Simulation summary

D022 vanadium trialuminide (I4/mmm, #139) / DFT-PBE / average volume per atom 14.7 Å³ per atom
monoclinic ordered ZnTe<sub>0.75</sub>S<sub>0.25</sub> (Cm, #8), uniaxially strained by +2% along [010] / DFT-PBEsol / lattice parameter a 15.37 Å / lattice parameter b 4.251 Å / lattice parameter c 7.137 Å / density 5.431 g/cm3 / ⟨d<sub>NN</sub>⟩ 2.484 Å / minimum first-shell distance around S 2.364 Å
orthorhombic MgCd<sub>2</sub>PbO<sub>4</sub> (Amm2, #38) / MACE-MPA-0 (machine-learned potential) / lowest optical-branch frequency at the BZ center (negative for an imaginary mode) -27.87 1/cm
BaCaCu2O4 (Amm2) / DFT-PBE / heat of formation -1.64 eV atom⁻¹
beta′-AuZn / BLYP / average volume per atom 17.5 Å³ per atom; vs experimental value: volume = 15.48 Å³/atom (diffraction)
orthorhombic Ga<sub>2</sub>B<sub>2</sub>N<sub>3</sub>As (Pmm2, #25) / rVV10 / average volume per atom 14.8 Å³ per atom
GaBNP (P-6m2), +0.5% biaxial strain in the (0001) plane / DFT (LDA) / theoretical band gap 0.75 eV
TiSi (Cmmm), -3.6% uniaxial strain along [001] / DFT-PBEsol / density of electronic states g(E) within roughly 0.2 eV on either side of the Fermi level 0.602 states/eV per atom / average band velocity magnitude at E<sub>F</sub> 4.424 10⁵ m/s / uniaxial stress σ (positive in tension) -6.411 GPa
geikielite (MgTiO3) (R-3) / DFT-PBEsol (remark: without LO-TO splitting) / highest Γ-point phonon frequency 702 1/cm; vs experimental value: highest zone-centre phonon = 714 cm⁻¹ (powder, 293 K, Raman spectroscopy)
trigonal ScLuO<sub>3</sub> (P-3m1, #164) / MACE-MPA-0 (machine-learned potential) / average volume per atom 11.9 Å³ per atom
cubic Cs<sub>2</sub>YAuCl<sub>6</sub> (Fm-3m, #225) / DFT-PBE / heat of formation -1.75 eV atom⁻¹
orthorhombic TaTiWMo (Pmmn, #59), uniaxially strained by -3% along [100] / DFT-PBEsol / density of electronic states g(E) within roughly 0.2 eV on either side of the Fermi level 1.001 states/eV per atom / E<sub>strain</sub> 11.20 meV/atom / uniaxial stress σ (positive in tension) -7.452 GPa
LaAs (P63/mmc), started as NiAs type / PBEsol+SOC (remark: doubtful) / density of electronic states g(E) within roughly 0.2 eV on either side of the Fermi level 0.144 states/eV per atom
orthorhombic Ni<sub>3</sub>SSe<sub>2</sub> (Cmcm, #63) / DFT-PBE / density 5.807 g/cm3 / ⟨d<sub>NN</sub>⟩ 2.232 Å / lattice parameter a 3.733 Å / lattice parameter b 6.563 Å / lattice parameter c 17.09 Å / average distance from the Ni site to the atoms in its nearest-neighbour shell 2.267 Å
monoclinic GaAl<sub>2</sub>N<sub>2</sub>Sb (P2<sub>1</sub>, #4) / PET-OMat-S (machine-learned potential) / lowest optical-branch frequency at the BZ center (negative for an imaginary mode) 96.86 1/cm
InGaSb2 (P3m1) / DFT-PBE / average volume per atom 33.7 Å³ per atom
cubic NiRu<sub>3</sub>Si<sub>8</sub> (Pm-3m, #221) / SCAN / average volume per atom 14.2 Å³ per atom
cubic NiTe<sub>2</sub> (nickel ditelluride) (Pa-3, #205) / PET-OMat-S (machine-learned potential) (remark: doubtful: it includes the strain energy of another functional's geometry) / heat of formation -0.18 eV atom⁻¹; vs experimental value: NiTe2 (P-3m1): formation enthalpy = -21 kcal/mol (298 K)
PbHgSe2, sheet, -0.75% biaxial strain in its plane / DFT-PBEsol / CBM depth below vacuum 5.18 eV
MoAg (Cmmm), -1% biaxial strain in the (100) plane / DFT-PBE / density of electronic states g(E) within roughly 0.2 eV on either side of the Fermi level 0.725 states/eV per atom / average band velocity magnitude at E<sub>F</sub> 5.462 10⁵ m/s / E<sub>strain</sub> 0.527 meV/atom
trigonal KBa<sub>2</sub>Bi<sub>3</sub>O<sub>9</sub> (P-3m1, #164) / WC / average volume per atom 16.5 Å³ per atom
rhombohedral Bi<sub>2</sub>SeTe<sub>2</sub> (R3m, #160) / PET-OMAD-S+D3(BJ) (machine-learned potential) (remark: without LO-TO splitting) / highest Γ-point phonon frequency 155 1/cm; vs experimental value: Bi2SeTe2 (ordered tetradymite, quintuple layers Te-Bi-Se-Bi-Te, R-3m): highest zone-centre phonon = 154.6 cm⁻¹ (single crystal, 10 K, Raman scattering)
tetragonal PdAu<sub>3</sub> (I4/mmm, #139), uniaxially strained by -1.5% along [001] / DFT-PBEsol / density of electronic states g(E) within roughly 0.2 eV on either side of the Fermi level 0.322 states/eV per atom / average band velocity magnitude at E<sub>F</sub> 9.282 10⁵ m/s / E<sub>strain</sub> 0.535 meV/atom / uniaxial stress σ (positive in tension) -0.603 GPa
orthorhombic BrF<sub>3</sub> (bromine(III) fluoride) (Cmc2<sub>1</sub>, #36), (001) biaxial strain, ε = -0.5% / r2SCAN+D3(BJ) / harmonic average of the effective mass of holes over crystal directions 2.078 mₑ